{"formula": "AuNa3Te2", "sg": "I4132", "case": "uniaxial strain ∥ [111]: +1.2%", "xc": "HSE", "theoretical E_g (direct) [eV]": 2.950, "ΔE vs. the undeformed cell [meV/atom]": 0.298, "σ_uniaxial (tensile > 0) [GPa]": 0.299}
{"formula": "Sn3TiS7Se", "sg": "R3m", "case": "uniaxial strain ∥ [0001]: +2%", "xc": "GW (G0W0 from HSE06)", "theoretical E_g (direct) [eV]": 1.697}
{"formula": "Zn2SnHfO6", "sg": "R3", "xc": "HSE06@PBE", "theoretical E_g (direct) [eV]": 4.570}
{"formula": "TlGaF6", "sg": "R-3", "case": "on the lattice of InGaF6", "xc": "DD-r²SCANH", "theoretical E_g (direct) [eV]": 7.367}
{"formula": "MgLaYO4", "sg": "Aem2", "xc": "HSE", "theoretical E_g (direct) [eV]": 5.420}
{"formula": "cubic Pb2ScTaO6", "sg": "Fm-3m", "xc": "TASK", "theoretical E_g (direct) [eV]": 4.041}
{"formula": "Ti2BiNaO6", "sg": "R3", "case": "(0001) biaxial strain, ε = +2.4%", "xc": "HSEsol", "theoretical E_g (direct) [eV]": 3.895, "experiment": "unstrained Bi0.5Na0.5TiO3 (rhombohedral perovskite, R3c): band gap = 3.07 eV (powder, UV-vis absorption)"}
{"formula": "tetragonal Cu2BaS2", "case": "uniaxial strain ∥ [110]: -0.75%", "xc": "GGA-PBEsol", "theoretical E_g (direct) [eV]": 0.307, "experiment": "unstrained Cu2BaS2 (α, Pnma): band gap = 2.3 eV"}
{"formula": "post-perovskite MgGeO3", "sg": "Cmcm", "case": "at p = 8 GPa", "xc": "DD-PBE0", "theoretical E_g (direct) [eV]": 6.123, "experiment": "MgGeO3 (Pbca) at ambient pressure: optical gap = 5.68 eV (polycrystal, 295 K, diffuse reflectance)"}
{"formula": "Ruddlesden-Popper SnBa2O4", "case": "+3% [110]/[001] shear strain", "xc": "HSE", "theoretical E_g (direct) [eV]": 4.782, "ΔE vs. the undeformed cell [meV/atom]": 2.138, "stress in shear [GPa]": 1.396}
{"formula": "Al6N5As", "sg": "R3", "case": "(0001) biaxial strain, ε = +1%", "xc": "r²SCAN", "theoretical E_g (direct) [eV]": 2.624}
{"formula": "GaCdSbS", "sg": "R3m", "case": "+3% biaxial strain in (11-20), no Poisson relaxation", "xc": "HSE", "theoretical E_g (direct) [eV]": 0.495}